Calculated properties

[r2SCAN+SOC] InZnSc2 in P4/mmm, sheared by +6.75% between the [100] and [001] axes: density of states within about 0.2 eV of the Fermi level = 0.690 states/eV per atom, mean Fermi velocity = 3.133 10⁵ m/s, energy relative to the unstrained cell = 21.43 meV/atom, shear stress = 4.955 GPa
[PBEsol] Zn2SO in Pm: longitudinal speed of sound in a polycrystal = 5.547 km/s, transverse speed of sound in a polycrystal = 2.693 km/s, elastic Debye temperature = 364.5 K
[TM] ordered InBr0.5Cl0.5 in Pm: volume = 29.0 Å³ per atom
[LDA] GaSeF in R3m, at 6 GPa: volume = 17.9 Å³ per atom
[PBEsol] VZr2 in P6/mmm: lowest optical phonon at the zone centre (negative if imaginary) = 20.42 cm⁻¹
[r2SCAN] Mo4TiNb in Cmm2 (remark: without LO-TO splitting): highest zone-center phonon frequency = 255 cm⁻¹
[WC] Cu3YAs2 in P-3m1: calculated band gap = 0.00 eV
[mTASK] InGaBAlAs4 in Pm, in the unit cell of InGaBAlP4: calculated band gap = 0.76 eV
[PBEsol+D3] AuK2H5 in I4mm: mean electron effective mass = 0.88 electron masses
[PBEsol] V3ZrB8 in P6/mmm: bulk modulus = 284 GPa
[AM05] BaScCuTe3 in Cmcm (remark: doubtful: it includes the strain energy of another functional's geometry): formation energy = -1.14 eV per atom
[HSE06+D3(BJ)] ordered Ti0.5Zr0.5S1.5Se0.5 in Cm: mean electron effective mass = 0.54 electron masses
[EAM (force field)] Pt4PdAu in P2/m: highest zone-centre vibration of the computed cell = 176.8 cm⁻¹, energy of mixing from Pt2Pd and Pt2Au in the I4/mmm structure = -3.322 meV/atom
[OFR2] anhydrous magnesium sulfate (MgSO4) in I-4, under uniaxial strain of +0.5% in the [001] direction: volume = 16.1 Å³ per atom [experiment: unstrained MgSO4 (Pnma): volume 11.35 Å³/atom (293 K, diffraction)]
[PBEsol] BeNa2GeSe3S in P1: formation energy = -0.78 eV per atom
[PBEsol] strontium aluminum niobate (Sr2AlNbO6) in I4/m, under uniaxial strain of -2.4% in the [110] direction: calculated band gap = 3.07 eV
[PBEsol] ScAl3C3 in P63/mmc: lowest optical phonon at the zone centre (negative if imaginary) = 69.94 cm⁻¹
[HSE06] CsCl-type GaRh: density of states within about 0.2 eV of the Fermi level = 0.237 states/eV per atom, mean Fermi velocity = 7.099 10⁵ m/s
[HSE06] AlPd8 in I4/mmm: volume = 14.7 Å³ per atom
[r2SCAN] ordered Cs0.5Rb0.5AlS2 in C2: lattice constant a = 7.468 Å, lattice constant b = 12.11 Å, lattice constant c = 5.766 Å, density = 2.765 g/cm³, mean distance to the nearest neighbour = 2.596 Å, β of the conventional cell = 112.7 °
[r2SCAN] RuMgO4F in C2/m: density of states within about 0.4 eV of the Fermi level = 0.342 states/eV per atom, spin polarisation near the Fermi level = 82.49 %, largest spin moment on one atom = 0.438 μB
[MS-B86bl] GaAuZr4N2 in P-6m2: formation energy = -1.12 eV per atom
[r2SCAN] V3B4 in Immm: lowest optical phonon at the zone centre (negative if imaginary) = 250.0 cm⁻¹
[rSCAN] ordered Sr0.75Ca0.25S in Pm-3m: formation energy = -2.43 eV per atom